hexagonal SnZnS2 (P63mc) / SCAN+rVV10 / electron band mass 0.36 m_e
rhombohedral La2IrTe (R-3m) / r2SCAN+rVV10 / heat of formation -1.29 eV per atom
tetragonal TiPtO4 (I41md) / PBEsol / Debye temperature from elastic wave velocities 484.5 K
tetragonal Ga4PAs3 (P-4m2) / revM06 / calculated band-gap energy 3.04 eV; vs experimental value: Ga4PAs3 (alloy, F-43m): band gap 1.72 eV (film, photoluminescence)
trigonal MgRh2ZnGa2 (P-3m1) / LDA / heat of formation -0.49 eV per atom
AlB2PAs2 (Imm2), +2% uniaxial strain along [010] / GW (G₀W₀@PBE) / calculated band-gap energy 1.25 eV
cubic TaMo3 (Fm-3m) / MACE-MPA-0 (machine-learned potential) (remark: without LO-TO splitting) / top zone-centre optical mode 222 cm⁻¹
cubic MgCa3O4 (P-43m), on the lattice of MgCd3O4 / GAM (remark: without LO-TO splitting) / top zone-centre optical mode 475 cm⁻¹
monoclinic Hg3Zn3Se4Te2 (Cm), at 1.5 GPa / Stillinger-Weber (force field) (remark: without LO-TO splitting) / top zone-centre optical mode 307 cm⁻¹
cubic CaMgZnAl (F-43m) / LDA / frequency of the lowest Γ-point optical mode (negative values denote imaginary frequencies) 119.3 cm⁻¹
trigonal GaB2P3 (P3m1), +1.6% biaxial strain in the (0001) plane / PET-MAD-S 1.6 (machine-learned potential) / E_strain 6.284 meV per atom / mean in-plane stress σ∥ (positive = tensile) 4.288 GPa
tetragonal La2N (P4/mmm) / LDA (remark: without LO-TO splitting) / top zone-centre optical mode 273 cm⁻¹
monoclinic TaAu5 (C2/m), at 6 GPa / PBEsol / cell volume per atom 16.6 Å³/atom
monoclinic NaSe2F2 (C2/m) / PBEsol (remark: without LO-TO splitting) / top zone-centre optical mode 411 cm⁻¹
zinc-blende manganese telluride / r2SCAN / cell volume per atom 32.5 Å³/atom; vs experimental value: MnTe (P63/mmc): volume 25.20 Å³/atom (diffraction)
cubic LaYAuZn (F-43m) / PBEsol / elastic stiffness c44 28.10 GPa / orientationally averaged unscreened plasma frequency 4.225 eV / ρ0λ averaged over transport directions 13.98 10⁻¹⁶ Ω m² / isotropic Poisson ratio (VRH) 0.350 / speed of sound (longitudinal, polycrystalline) 3.473 km/s / transverse sound velocity vt of the polycrystalline aggregate 1.670 km/s
BaAuCuZn (R3m) / r2SCAN+SOC / cell volume per atom 24.0 Å³/atom
Nb4Ni4SiGe3 (I4mm), -0.75% uniaxial strain along [110] / r2SCAN / calculated band-gap energy 0.00 eV
Hf2CS MAX phase (P63/mmc) / WC / calculated band-gap energy 0.00 eV
orthorhombic B4P3Sb (Amm2) / PBEsol / calculated band-gap energy 0.35 eV
tetragonal Ca2In (I4/mmm) / AM05 / average DOS within approximately ±0.2 eV of the Fermi level 0.686 states/eV per atom / average Fermi velocity 5.574 10⁵ m/s
Ca2IrNi (R3m) / r2SCAN+rVV10 / average DOS within approximately ±0.2 eV of the Fermi level 0.899 states/eV per atom / average Fermi velocity 2.687 10⁵ m/s / spin polarization near EF -51.87 % / largest atomic spin magnetic moment 0.242 Bohr magnetons
Ir2CuZn (P4mm) / LDA (remark: without LO-TO splitting) / top zone-centre optical mode 236 cm⁻¹
rhombohedral CsRb2YI6 (R3) / r2SCAN / a 9.026 Å / c lattice constant 23.10 Å / D_calc 3.527 g/cm³ / mean nearest-neighbour distance 3.244 Å